Computed values

## As8Se9 [R-3m, rhombohedral]
revPBE+D3(BJ) results
remark: doubtful: it includes the strain energy of another functional's geometry
formation enthalpy: -0.11 eV/atom

## ordered Ba0.5Ca0.5Sb2O6 [P-31m, trigonal]
r²SCAN results
calculated band-gap energy: 3.52 eV

## YScN2 [P3m1], +1% biaxial strain in the (0001) plane
PET-MAD-S 1.6 (machine-learned potential) results
elastic strain energy: 3.036 meV/atom
mean in-plane normal stress in the tension-positive convention: 3.686 GPa

## Cu3Au-type PtNi3
WC results
magnetic moment: 0.62 μB/atom
experimental value: saturation moment per atom = 0.415 μB (Cu3Au type, 0 K, ordered state)

## Nb3AlN4 [Pm-3m, cubic]
PBEsol results
density of states within about 0.2 eV of the Fermi energy: 0.524 states/eV per atom

## rhombohedral KNbO3 [R3m], +1.6% biaxial strain in the (0001) plane, other dimensions held
PET-OMAD-S (machine-learned potential) results
remark: without LO-TO splitting
maximum zone-center phonon frequency (no LO-TO splitting): 556 1/cm
experimental value: unstrained KNbO3 (R3m): highest zone-centre phonon = 600 cm⁻¹ (A1(TO) frequency)

## LaTiY2O6 [P3m1, trigonal]
SevenNet-l3i5 (machine-learned potential) results
formation enthalpy: -3.17 eV/atom

## InGaPAs [Cm], -1.5% biaxial strain in the (001) plane
PBE results
remark: doubtful: the gap is so narrow that the bands may be inverted
electron band mass: 0.03 m0

## SmCe [P4/mmm, tetragonal]
PBEsol results
magnetic moment: 3.15 μB/atom

## Zr4S3Se5 [P3m1], on the lattice of Pt4S3Se5
r²SCAN results
density of states within about 0.4 eV of the Fermi energy: 0.104 states/eV per atom

## Ge2SbGaTe5 [P3m1], P3m1 order with 40% unlike pairs
MACE-MPA-0 (machine-learned potential) results
remark: doubtful: it includes the strain energy of another functional's geometry
energy per atom referenced to the P3m1-ordered phase with 20% unlike pairs: 7.547 meV/atom

## cubic BaZrO3 [Pm-3m], -1% biaxial strain in the (111) plane
PBEsol results
calculated direct gap Eg,dir: 3.271 eV
experimental value: unstrained BaZrO3 (cubic perovskite, Pm-3m): smallest direct gap = 5.3 eV (Γ-Γ)

## CdI2, two-dimensional crystal, +1.5% in-plane biaxial strain
HSE06 results
E_vac − E_VBM: 7.06 eV

## WCrO6 [P6/mmm], on the lattice of WMoO6
LDA results
remark: doubtful
average nearest-neighbor distance ⟨dNN⟩: 1.870 Å
average distance from the Cr site to its 6 nearest neighbors: 1.864 Å

## OsTeSe [Pmn2_1, orthorhombic]
PBE results
formation enthalpy: 0.01 eV/atom

## Pb3Hf2O7 [I4/mmm, tetragonal]
PBEsol results
remark: without LO-TO splitting
maximum zone-center phonon frequency (no LO-TO splitting): 709 1/cm

## TiSSe [P-3m1], on the lattice of HfSSe
PBE+D3(BJ) results
isotropic shear modulus μ (Hill approximation): 17.02 GPa
E_Hill: 35.80 GPa
elastic stiffness c11: 81.32 GPa
elastic stiffness c12: 6.53 GPa
elastic stiffness c13: -2.30 GPa
elastic stiffness c33: 9.42 GPa

## Pb2SnSe3 [P-3m1, trigonal]
SevenNet-0 (machine-learned potential) results
isotropic shear modulus μ (Hill approximation): 18.41 GPa
E_Hill: 48.22 GPa
elastic stiffness c11: 66.71 GPa
elastic stiffness c12: 25.26 GPa
elastic stiffness c13: 35.67 GPa
elastic stiffness c33: 53.55 GPa

## ordered Cd0.5Hg0.5Se0.5Te0.5 [R3m, rhombohedral], (0001)-plane biaxial strain: +3%
PBE+D3(BJ) results
elastic strain energy: 12.62 meV/atom
mean in-plane normal stress in the tension-positive convention: 2.050 GPa

## Hf3V2Sn3 [P6_3/mcm, hexagonal]
PBE results
magnetic moment: 0.00 μB/atom

## ordered Ga0.5In0.5N [R-3m, rhombohedral]
PBE results
lowest optical-branch frequency at the BZ center (negative for an imaginary mode): 118.3 1/cm

## KZn2Al2 [I4/mmm, tetragonal]
PBEsol results
remark: without LO-TO splitting
maximum zone-center phonon frequency (no LO-TO splitting): 285 1/cm

## W3MoS6Te2 [Pm], +1.5% biaxial strain in the (001) plane, other dimensions held
PBE+D3(BJ) results
reciprocal of the direction-averaged inverse hole effective mass: 0.774 m0
elastic strain energy: 6.207 meV/atom
mean in-plane normal stress in the tension-positive convention: 3.485 GPa

## TaNbC2 [P-6m2]
PBE results
volume per atom: 11.6 Å^3/atom

## chalcopyrite CuAlS2 [I-42d]
PBEsol results
temperature of fusion (T_fus): 1302 K
experimental value: melting point = 1575 K

## ordered CuGa0.5Al0.5O2 [P-3m1, trigonal], (0001)-plane biaxial strain: -1.2%
GW (G0W0@PBE) results
remark: doubtful: the step to a band edge, which was taken from another method's bands, may not hold here
calculated band-gap energy: 2.53 eV
experimental value: unstrained CuGa0.5Al0.5O2 (alloy, R-3m): band gap = 2.84 eV (optical absorption)

## LiBiHf2O6 [C2/m, monoclinic], (001)-plane biaxial strain: -1.6%
MACE-MPA-0+D3(BJ) (machine-learned potential) results
volume per atom: 15.1 Å^3/atom

## TiMoN [C2, monoclinic]
SevenNet-l3i5 (machine-learned potential) results
isotropic shear modulus μ (Hill approximation): 85.62 GPa
E_Hill: 227.4 GPa
ω_max(Γ) of the simulation cell: 588.0 1/cm
energy relative to the ordered I-4m2 structure: 4.382 meV/atom
Poisson's ratio from the Hill-averaged bulk and shear moduli: 0.328
aggregate compressional wave velocity VP: 6.819 km/s

## CuGaO2 [R3m, rhombohedral]
WC results
density of states within about 0.2 eV of the Fermi energy: 0.355 states/eV per atom
Fermi velocity averaged over the Fermi surface: 1.803 10⁵ m/s

## M′-type NdTaO4
PBEsol results
volume per atom: 12.9 Å^3/atom
experimental value: NdTaO4 (C2/c): volume = 13.12 Å³/atom (diffraction)

## CdCo4O5 [I-4m2, tetragonal]
PET-OMat-S (machine-learned potential) results
remark: without LO-TO splitting
maximum zone-center phonon frequency (no LO-TO splitting): 514 1/cm

## ordered In0.4Al0.6P [Imm2, orthorhombic], (100)-plane biaxial strain: +1%
PET-OMAD-S+D3(BJ) (machine-learned potential) results
elastic strain energy: 2.001 meV/atom
mean in-plane normal stress in the tension-positive convention: 1.483 GPa